First-principles data

C11b CuHf2, (110) slab, 11.0 Å thin film by r²SCAN+rVV10 -> calculated band gap 0.0 eV
ordered Mg0.5Zn0.5Ag3 (space group P4/mmm), Mg-site Al, 1/4 substitution by DFT (r2SCAN) -> energy of substitution 0.3 eV
ScCdZnCuS4 (space group I-4) by PET-OMat-S+D3(BJ) (machine-learned potential) -> bulk modulus B_0 73 GPa
Pb2ZrTiO6 (space group Pmm2), neutral Pb vacancy, 30-atom cell, from the pure elements by DFT (r2SCAN) (remark: doubtful: it includes the strain energy of another functional's geometry) -> ΔE_f 4.2 eV
strontium palladium oxide (Sr2PdO3) (space group Immm), (010) slab, 6.0 Å thin film by hybrid DFT (HSE06) -> calculated band gap 0.5 eV
TiO2-II (space group Pbcn), O-site N, 1/16 substitution by B3LYP -> calculated max. energy gap near E_F 2.785 eV, calculated gap between the highest occupied and lowest unoccupied levels 2.785 eV, net spin magnetization integrated over the cell 1 Bohr magnetons, maximum site-projected spin moment 0.628 Bohr magnetons [experimental value: TiO2 (Pbcn): band gap = 3.18 eV (powder, nanostructure, valence-loss EELS and UV-VIS diffuse reflectance)]
ZnCl2 (space group Pna21) by HSEsol -> calculated band gap 5.5 eV
indium gallium aluminum phosphide (In2Ga3AlP6) (space group Cm) by MACE-MPA-0 (machine-learned potential) -> Hill shear modulus 38.06 GPa, E_Hill 98.16 GPa
SnPb3SeTe3 (space group P4/mmm) by DFT-PBE (remark: doubtful) -> Hill shear modulus 25.37 GPa, E_Hill 62.94 GPa, elastic stiffness coefficient c11 73.51 GPa, elastic stiffness coefficient c12 42.64 GPa, elastic stiffness coefficient c13 6.23 GPa, elastic stiffness coefficient c33 106.5 GPa
ordered Zn0.25Cd0.75Se0.5S0.25Te0.25 (space group Pm) by Stillinger-Weber (force field) -> speed of sound (shear waves, polycrystal) 2.338 km/s, Θ_D (elastic) 258.3 K
MgZn3O4 (space group Pm) by DFT-PBEsol -> calculated max. energy gap near E_F 1.163 eV, calculated gap between the highest occupied and lowest unoccupied levels 1.163 eV [experimental value: Mg0.25Zn0.75O (alloy, wurtzite, P63mc): band gap = 3.8 eV (film, 300 K, optical absorption)]
Mg3Zn2O5 (space group Immm), (001) surface, 22.7 Å film by DFT-PBE -> calculated band gap 1.3 eV
HfZr2TiSi4 (space group Pm), neutral Zr-on-Ti antisite, 32-atom cell by DFT-PBEsol -> electronic DOS in a window of about ±0.4 eV centered on the Fermi energy 0.320 states/eV per atom
ordered AlP0.5Sb0.5 (space group Pmm2) by DFT-PBEsol -> a-axis lattice constant 4.108 Å, cell parameter along the b axis 12.45 Å, cell length c 5.750 Å
corundum-type In2O3 (space group R-3c) by HSE06@PBE -> calculated band gap 2.7 eV [experimental value: optical gap = 3.7 eV (corundum (α))]
TaWAs4 (space group Cm), neutral As vacancy (next to 3 As, 2 Ta and 3 W), 36-atom cell by DFT (LDA) -> electronic DOS in a window of about ±0.4 eV centered on the Fermi energy 0.365 states/eV per atom
RuNiGe2 (space group P4/mmm), (110) surface, 6.4 Å film by revPBE (remark: doubtful: it includes the strain energy of another functional's geometry) -> surface formation energy 0.5 J m⁻²
Ru-Cu-Al compound RuCuAl (space group F-43m), (110) slab, 6.0 Å thin film by DFT-PBEsol -> surface formation energy 1.6 J m⁻²
SiO2, (001) film, t ≈ 9 Å, outermost O atoms replaced with Se by PBE+D4 -> calculated band gap 2.4 eV
Cd2HgSTe2 (space group Imm2), (010) surface, 8.9 Å film by DFT-PBEsol -> surface formation energy 0.2 J m⁻²
lead fluoride (PbF4) (space group I4/mmm), sheet, 2-layer slab by HSE06@PBE -> calculated direct band gap 4.705 eV
half-Heusler MnNiSb (space group F-43m), (110) slab, 10.4 Å thin film by DFT-PBE -> workfunction 4.5 eV
SrSnP (space group P4/nmm), (100) surface, 6.5 Å film by DFT (r2SCAN) -> electronic DOS in a window of about ±0.2 eV centered on the Fermi energy 0.241 states/eV per atom
ordered Si1.5Ge0.5COS (space group P1) by DFT-PBE (remark: doubtful) -> conduction-band effective mass 0.56 m_0
Th2S3-type Ti2O3 (space group Pnma), (001) surface, 4.1 Å film by DFT-PBE (remark: doubtful) -> workfunction 3.7 eV [experimental value: Ti2O3 (R-3c): work function = 3.9 eV (single crystal, (10-12) face, UHV cleaved)]
BN (space group P-6m2), sheet, 4-layer slab by HSE06@PBE (remark: doubtful) -> E_vac − E_CBM 1.0 eV [experimental value: BN (cubic, F-43m): electron affinity = -0.3 eV]
zirconium sulfide (ZrS) (space group P6_3/mmc), (10-10) slab, 11.6 Å thin film by DFT-PBEsol -> electronic DOS in a window of about ±0.2 eV centered on the Fermi energy 0.541 states/eV per atom
indium aluminum phosphide (In5AlP6) (space group Pmm2) by PET-OMat-S (machine-learned potential) -> bulk modulus B_0 62 GPa
scandium copper indium oxide (ScCu2InO4) (space group P-3m1), O-site N (site 2 of 2), 6.25% N doping by DFT (LDA) -> a-axis lattice constant 3.223 Å, cell length c 11.35 Å, average distance from the impurity site to its closest neighbour 1.767 Å, volume change per atom 0.146 %
indium fluoride (InF3) (space group R-3c), In-site Sn, 12.5% Sn doping by DFT (r2SCAN) -> a-axis lattice constant 5.328 Å, cell length c 14.65 Å, average distance from the dopant site to its 6 nearest neighbors 2.073 Å, volume change per atom 1.520 %
Si2GeSn (space group R3m), P substituting for Si (next to 1 Ge and 3 Sn), 1 in 14 by PET-OMat-S (machine-learned potential) -> energy of substitution -0.2 eV
scandium indium gallium nitride (Sc3InGa2N6) (space group Cm), N-site C (next to 1 Ga and 5 Sc), 1/12 substitution by r²SCAN+rVV10 -> energy of substitution 4.1 eV